Computed values

| formula | space group | system | method | remark | result | measured |
|---|---|---|---|---|---|---|
| O2 Zr1 | P4$_2$/nmc | +1.2% biaxial strain in the (001) plane | PET-OMAD-S (machine-learned potential) | without LO-TO splitting | highest optical phonon frequency at Γ 624 cm^-1 | unstrained O2 Zr1 (tetragonal, P42/nmc): highest zone-centre phonon = 648 cm⁻¹ (powder, Raman spectroscopy) |
| Ni1 Si3 Ti2 V2 | Pm | - | PET-OMat-S (machine-learned potential) | - | G$_H$ 80.49 GPa; Young's modulus (Voigt–Reuss–Hill average) 206.8 GPa; Poisson's ratio (Hill) 0.285; v$_L$ (polycrystal) 7.252 km/s; speed of sound (shear waves, polycrystal) 3.979 km/s; Debye temperature derived from elastic moduli 549.2 K | - |